Simulation summary

| Crystal | Space group | Case | Theory | Result | experiment |
|---|---|---|---|---|---|
| NaCuS | P63/mmc | neutral Na antisite on the Cu site (NaCu), cell size N_atoms = 24 | hybrid DFT (HSE06) | calculated widest gap near the Fermi level 1.582 eV; calculated gap between filled and empty levels 1.582 eV | - |
| GaAlB2N4 | P3m1 | - | r2SCAN+D3(BJ) | calculated widest gap near the Fermi level 3.552 eV; calculated gap between filled and empty levels 3.552 eV | - |
| In7P6As | Cm | P-site Sb (SbP) (site 6 of 6), 16.7% Sb doping | hybrid DFT (HSE06) | calculated widest gap near the Fermi level 0.648 eV; calculated gap between filled and empty levels 0.648 eV | - |
| AgC4N3 | Ima2 | N-site Cl (ClN) (site 2 of 2), 1 out of 12 | evGW0@r2SCAN | calculated widest gap near the Fermi level 4.172 eV; calculated gap between filled and empty levels 4.172 eV | - |
| B8N3P4As | Pmm2 | - | SCAN+rVV10 | calculated widest gap near the Fermi level 0.699 eV; calculated gap between filled and empty levels 0.699 eV | - |
| Fr2LiInCl6 | Fm-3m | neutral Kr interstitial, 40-atom cell | hybrid DFT (HSE06) | calculated widest gap near the Fermi level 3.831 eV; calculated gap between filled and empty levels 3.831 eV | - |
| chalcopyrite MgSiAs2 | - | Mg-site Nb (NbMg), 1 out of 16 | DFT (PBEsol) | calculated widest gap near the Fermi level 0.402 eV; calculated gap between filled and empty levels 0.000 eV | undoped MgSiAs2 (I-42d): band gap = 1.83 eV |
| Zr3GeO8 | I-42m | Zr-site Hf (HfZr) (8-fold site), 1 out of 6 | DFT-LDA | calculated widest gap near the Fermi level 3.993 eV; calculated gap between filled and empty levels 3.993 eV | - |
| Li2AgBiCl6 | R3 | neutral native Li interstitial (Li_i), cell size N_atoms = 30 | r2SCAN+D3(BJ) | calculated widest gap near the Fermi level 1.273 eV; calculated gap between filled and empty levels 1.273 eV | - |
| KSbO3 | Fd-3m | Ti substituting for Sb, 1 in 8 | hybrid DFT (HSE06) | calculated widest gap near the Fermi level 2.537 eV; calculated gap between filled and empty levels 0.465 eV; net spin moment of the cell 1 μB; largest spin moment on one atom 0.154 μB | - |
| Ge11Si5 | Cm | - | DFT (r2SCAN) | calculated widest gap near the Fermi level 0.711 eV; calculated gap between filled and empty levels 0.711 eV | - |
| InGa7PSb7 | Cm | Ga-site Al (AlGa) (site 6 of 7), 1 out of 14 | PBE0 | calculated widest gap near the Fermi level 1.443 eV; calculated gap between filled and empty levels 1.443 eV | - |
| WMoS4 | Cm | S-site As (AsS) (site 1 of 4), 1 out of 24 | DFT-LDA | calculated widest gap near the Fermi level 0.734 eV; calculated gap between filled and empty levels 0.000 eV | undoped WMoS4 (alloy, P63/mmc): band gap = 1.4 eV (photoluminescence at ambient conditions) |
| K3Ag3Os3I2Cl16 | P1 | dopants far apart | DFT (r2SCAN) | calculated widest gap near the Fermi level 1.094 eV; calculated gap between filled and empty levels 0.323 eV | - |
| H2MnP2O7 | C2/c | - | hybrid DFT (HSE06) | calculated widest gap near the Fermi level 5.634 eV; calculated gap between filled and empty levels 5.634 eV; largest spin moment on one atom 4.409 μB | - |
| AgBS2 | R3c | K substituting for Ag, 1 in 6 | DFT (PBEsol) | calculated widest gap near the Fermi level 1.861 eV; calculated gap between filled and empty levels 1.861 eV | - |